Simulation summary

In experiments on CuMg2 (Fddd), the band gap is 0 eV (metallic, no gap). PW91 predicts that CuMg2 (P6222) has a calculated energy gap of 0.00 eV. GW (G0W0 from PBE) gives PbMgSeTe (R3m) a calculated energy gap of 0.91 eV. GW (G0W0 from PBE) predicts that ordered Mg0.75Zn0.25O (P4/mmm) (20 GPa) has a calculated energy gap of 5.48 eV. In experiments on AlN (wurtzite, P63mc), the band gap is 6.2 eV (298 K). GW (G0W0 from PBE) gives B1 aluminum nitride a calculated energy gap of 5.98 eV. PBEsol predicts that NbWV2 (Fm-3m) has a calculated energy gap of 0.00 eV. LDA gives Al2SSe2 (P3m1) (3 GPa) a calculated energy gap of 0.17 eV. In the lab, unstrained SiO2 (phase not stated) shows a band gap of 9.0 eV (indirect). PBE0@PBE gives orthorhombic tridymite (silicon dioxide) (C2221) (-0.5% uniaxial deformation along [100]) a calculated energy gap of 8.11 eV. r2SCAN gives Hg2SrSi2 (I4/mmm) a calculated energy gap of 0.00 eV. HSEsol predicts that a nanosheet of VS2 (vanadium disulfide) has a calculated energy gap of 1.22 eV. HSE06 predicts that In3As2Sb (Imm2) (-3% uniaxial strain along [100]) (remark: doubtful: the step to a band edge, which was taken from another method's bands, may not hold here) has a calculated energy gap of 0.00 eV. HSE06@PBE gives Hf3N2O3 (Cmcm) a calculated energy gap of 4.70 eV. When SnO (P4/nmm) is measured, the band gap is 0.7 eV (indirect, approximate). HSE06@PBE gives SnO (stannous oxide) (Pmn21) a calculated energy gap of 2.16 eV. GW (G0W0 from PBEsol) gives Sn3SiC4 (P-43m) (+1.5% biaxial strain in the (001) plane) a calculated energy gap of 2.02 eV. HSE06 predicts that BiSbTe3 (Cm) has a calculated energy gap of 0.36 eV. r2SCAN+rVV10 gives TiZrSrBaO6 (F-43m) (5 GPa) a calculated energy gap of 2.94 eV. In the lab, CdS (P63mc) shows a band gap of 2.4 eV (greenockite). LDA (VWN) gives wurtzite CdS (P63mc) a calculated energy gap of 0.94 eV. HSE06@PBE predicts that ordered Mg0.5Cd0.5Te (R3m) has a calculated energy gap of 1.92 eV. As measured, GaP0.5As0.5 (alloy, F-43m) has a band gap of 2.0 eV (300 K). PW91 gives CuAu-ordered GaP0.5As0.5 a calculated energy gap of 1.20 eV. When HgBrI (alloy, Cmc21) is measured, the band gap is 2.7 eV (approximate absorption edge from UV-vis diffuse reflectance). PBEsol+D3 predicts that HgBrI (P-4m2) has a calculated energy gap of 0.86 eV. PBE0@PBE gives K2Si2O5 (I41/a) (+2% biaxial strain in the (110) plane) a calculated energy gap of 6.89 eV. Experiment gives TiO2 (P42/mnm) a band gap of 3.0 eV (rutile, bulk). GW (G0W0 from LDA) gives rutile (titania) a calculated energy gap of 3.19 eV. HSE06 predicts that SnCd3Se3Te (P3m1) (using the Cd3ZnSe3Te cell parameters) has a calculated energy gap of 1.10 eV. LDA predicts that ZnSiSb2 (R3m) has a calculated energy gap of 0.00 eV. LDA predicts that HgNaB2C2 (P-3m1) has a calculated energy gap of 0.00 eV.